DFT results

rhombohedral ScGaO3 [R3c] by MACE-MPA-0+D3(BJ) (machine-learned potential) → V/N 10.7 Å^3/atom
tetragonal ordered PbTe0.5Se0.5 [P4/mmm] by PBE → V/N 32.9 Å^3/atom
orthorhombic ordered Sn0.75Ge0.25O2 [Immm] by rigid-ion Morse (force field) → V/N 11.3 Å^3/atom
GeSnO2 [Cm] by PBEsol → V/N 15.4 Å^3/atom
A-type Y2O3 [P-3m1] by PBE → V/N 13.8 Å^3/atom [lab value: Y2O3 (Ia-3): volume = 14.89 Å³/atom (diffraction)]
monoclinic ordered Al0.125In0.125Ga0.75As [Pm] by MACE-MPA-0 (machine-learned potential) → V/N 24.4 Å^3/atom
cubic BaTiS3 (barium titanium sulfide) [Pm-3m] by r2SCAN → V/N 22.4 Å^3/atom [lab value: BaTiS3 (P63/mmc): volume = 22.92 Å³/atom (diffraction)]
hexagonal Mo3Sn [P63/mmc] by PBEsol → V/N 16.4 Å^3/atom
monoclinic Co5Pd2 [C2/m] by EAM (force field) → V/N 12.4 Å^3/atom
Ga8P7N [Fm-3m] by PBE → V/N 16.3 Å^3/atom
Nb2CN [P4/mmm] by PET-MAD-S 1.6 (machine-learned potential) → V/N 11.1 Å^3/atom
MgCd2ZnS4 [P3m1] by PET-MAD-S 1.6 (machine-learned potential) → V/N 23.2 Å^3/atom
orthorhombic ordered Ga0.8Al0.2Bi [Imm2] by PBEsol → V/N 31.8 Å^3/atom
1T-tin diselenide by PET-OMat-S+D3(BJ) (machine-learned potential) → V/N 25.7 Å^3/atom [lab value: volume = 25.64 Å³/atom (diffraction)]
Ge3Si3N8 [Pm] by PBEsol → V/N 11.4 Å^3/atom
Ge3CSi12 [R3] by PBE → V/N 17.7 Å^3/atom